{"formula": "rhombohedral Ba3Ho4O9 (barium holmium oxide)", "sg": "R3", "xc": "r²SCAN", "formation energy [eV per atom]": -3.52}
{"formula": "tetragonal BaAu2Ge2 (barium gold germanide)", "sg": "I4/mmm", "xc": "PBE", "density [g/cm³]": 9.57, "energy above competing phases [meV/atom]": 8, "cohesive energy [eV/atom]": 3.60, "states at Fermi level [per eV per atom]": 0.38}
{"formula": "triclinic Li13Co6RuO20 (lithium cobalt ruthenium oxide)", "sg": "P1", "xc": "r2SCAN+U", "formation energy [eV per atom]": -1.68}
{"formula": "rhombohedral BaZrO3 (barium zirconium oxide)", "sg": "R-3c", "xc": "LDA", "formation energy [eV per atom]": -3.66, "measured": "BaZrO3 (Pm-3m): formation enthalpy -1780 kJ/mol, or -3.689 eV/atom (298 K, Barin's thermochemical tables)"}
{"formula": "tetragonal CaPtSb2 (calcium platinum antimonide)", "sg": "P4/nmm", "xc": "r²SCAN", "volume [Å³ per atom]": 24.7}
{"formula": "Rb2CoI4", "sg": "P21/m", "xc": "r2SCAN+U", "magnetic moment [μB per atom]": 0.00}
{"formula": "ScMgIn", "sg": "P3m1", "xc": "r²SCAN", "volume [Å³ per atom]": 22.1}
{"formula": "tetragonal LuFe2Si2 (lutetium iron silicide)", "sg": "I4/mmm", "case": "spin-restricted", "xc": "r²SCAN", "bulk modulus [GPa]": 161}